Simulation summary

Within GLLB-SC, an isolated sheet of Ge$_2$SeTe (ΔL/L$_0$ = +2% along the in-plane direction orthogonal to a shortest lattice vector, other dimensions clamped) is found to have a hole mass (harmonic mean over directions) of 0.216 m_e. Within r2SCAN, trigonal Cu$_3$Ni$_4$Co$_3$ in #156 (under biaxial strain of -1% in the (0001) plane) is found to have a volume of 10.7 Å³/atom. Within CHGNet 0.3.0 (machine-learned potential), delafossite PdCoO2 in R-3m (-1.5% uniaxial strain along [1-100]) is found to have a volume of 10.7 Å³/atom. Within LDA, tetragonal InGa$_2$PBi$_2$ in #119 (+1% [100] uniaxial strain) is found to have a density of states within about 0.2 eV of the Fermi level of 0.146 states/eV per atom. monoclinic Sn$_2$Au$_3$Pd in #12 (under biaxial strain of -0.75% in the (001) plane) was studied in PBE, where its density of states within about 0.4 eV of the Fermi level equals 0.389 states/eV per atom, its energy relative to the unstrained cell equals 0.385 meV/atom and its mean in-plane stress, positive in tension equals -0.442 GPa. Within LDA, Ni4N in Pm-3m is found to have a calculated band gap of 0.00 eV. Within PBE+D3(BJ), WS2 in P63/mmc (+3% uniaxial strain along [11-20]) is found to have a volume of 17.8 Å³/atom. Experimentally, unstrained WS2 (P63/mmc) has a volume of 17.68 Å³/atom (diffraction). Within PBEsol, rhombohedral TeO$_3$ in #167 (under +2.25% shear between [0001] and [11-20]) is found to have a lowest optical phonon at the zone centre (negative if imaginary) of 196.8 cm⁻¹. Within PBEsol, Ti2MoVSi4 in Pmmm is found to have a density of states within about 0.2 eV of the Fermi level of 0.614 states/eV per atom. Within PET-OMAD-S (machine-learned potential), orthorhombic GaInNSb in #25 (remark: without LO-TO splitting) is found to have a top optical phonon of 552 cm-1. Within HSE06, monoclinic Al$_5$PAs$_3$Sb in #8 is found to have a calculated band gap of 1.68 eV. Within LDA, rhombohedral AgLuH$_2$F$_2$ in #160 is found to have a calculated smallest direct gap of 2.477 eV.